Simulation summary

DFT (PBEsol) run on Mg4HfSnO8 [P2/m] finished: calculated E_gap = 3.51 eV
r2SCAN meta-GGA run on Pb2TiVO6 [P4/mmm] finished: density of states N(E) averaged over approximately E_F ± 0.2 eV = 0.190 states/eV per atom, degree of spin polarisation around E_F = 99.99 %, maximum spin magnetic moment on a single atom = 1.040 μ_B
DFT (PBEsol) run on HfSnO4 [Cmmm], +2.4% biaxial strain in the (001) plane finished: V/N = 12.7 A^3/atom
MS2 run on B2 MgSc [Pm-3m], +0.8% uniaxial strain parallel to [110] finished: density of states N(E) averaged over approximately E_F ± 0.2 eV = 1.053 states/eV per atom, average band velocity magnitude at E_F = 3.663 10⁵ m/s
r2SCAN+rVV10 run on Ni3Si [Pm-3m] finished: bulk modulus = 242 GPa
PET-OMAD-S (machine-learned potential) run on Hf3SSe4Te [P3m1] (remark: doubtful: it includes the strain energy of another functional's geometry) finished: ΔE_f = -1.28 eV atom⁻¹
PET-MAD-S 1.6 (machine-learned potential) run on InGaAsSb [Pmm2], -2.4% biaxial strain parallel to (001) finished: ΔE vs. the undeformed cell = 8.143 meV/atom, mean biaxial stress (tension positive) = -1.936 GPa
DFT (PBE) run on α-quartz SiO2, +1% biaxial strain parallel to (11-20) finished: relative change in the (11-20) interplanar spacing = -0.100 %
DFT (PBEsol) run on TaVSe5 [Pm] finished: ρ = 5.433 g/cc, ⟨d_NN⟩ = 2.392 Å, cell length a = 6.798 Å, cell parameter along the b axis = 3.871 Å, unit cell dimension c = 7.605 Å, conventional-cell β = 106.8 deg
Stillinger-Weber (force field) run on Cd2SSe [P3m1], at 1 GPa finished: V/N = 25.8 A^3/atom
DFT (PBE) run on WS2, sheet, +0.5% biaxial strain in its plane finished: ⟨d_NN⟩ = 2.423 Å, thickness between the outermost atoms = 3.132 Å, shortest bond length from S to its first coordination sphere = 2.423 Å, distance from S to its farthest first-shell neighbor = 2.423 Å
DFT (PBE) run on anatase TiO2 [I41/amd] (remark: without LO-TO splitting) finished: highest phonon wavenumber at q = 0 (without LO–TO splitting) = 602 cm^-1; vs experimental value: highest zone-centre phonon = 639 cm⁻¹ (anatase, powder, Raman)
PET-OMat-S (machine-learned potential) run on Li2InMg [Fm-3m], at 2 GPa finished: G_VRH = 28.30 GPa, VRH Young's modulus = 67.93 GPa, elastic constant C11 = 55.75 GPa, elastic constant C12 = 28.78 GPa, elastic constant C44 = 46.24 GPa, Poisson's ratio from the Hill-averaged bulk and shear moduli = 0.200
DFT (PBEsol) run on paraelectric LiNbO3 [R-3c], -4.5% biaxial strain in (0001), no Poisson relaxation finished: calculated min. direct gap = 2.874 eV; vs experimental value: unstrained LiNbO3 (R3c): smallest direct gap = 4.0 eV (single crystal, 298 K, direct transition)
DFT (PBEsol) run on SrZn3O4 [R-3m] finished: average electron effective mass = 0.22 m_0
DFT (PBE) run on ordered W0.5Mo0.5N [P-3m1], under 4 GPa pressure finished: V/N = 10.0 A^3/atom
HSE06@PBE run on ordered In0.75Ga0.25P [P3m1], +2% uniaxial strain parallel to [1-100] finished: calculated min. direct gap = 0.961 eV; vs experimental value: In0.75Ga0.25P (P63mc): band gap = 1.6 eV (nanostructure, 10 K, photoluminescence assigned to band-to-band emission)
AM05 run on ordered TiSi0.75Ge0.25 [P2/m] (remark: doubtful: it includes the strain energy of another functional's geometry) finished: ΔE_f = -0.62 eV atom⁻¹
LDA (VWN) run on ordered MnGa0.6Al0.4 [C2/m], FM spin arrangement finished: density of states N(E) averaged over approximately E_F ± 0.4 eV = 0.608 states/eV per atom, degree of spin polarisation around E_F = -33.10 %, maximum spin magnetic moment on a single atom = 2.383 μ_B
rSCAN run on AgNO3 [R3m] finished: directional harmonic mean hole mass ⟨1/m_h*⟩⁻¹ = 2.134 m_0
DFT (PBE) run on WMo [Pmmm], -4.5% biaxial strain in the (100) plane finished: density of states N(E) averaged over approximately E_F ± 0.2 eV = 0.597 states/eV per atom
r2SCAN meta-GGA run on Co2PtNiSi4 [Pm] finished: density of states N(E) averaged over approximately E_F ± 0.2 eV = 0.221 states/eV per atom
revPBE run on NaLiNb2O6 [R3], -0.8% biaxial strain parallel to (11-20) finished: directional harmonic mean hole mass ⟨1/m_h*⟩⁻¹ = 3.211 m_0
PBEsol+D3(BJ) run on CaSi6N8 [Imm2] (remark: doubtful) finished: directional harmonic mean hole mass ⟨1/m_h*⟩⁻¹ = 1.481 m_0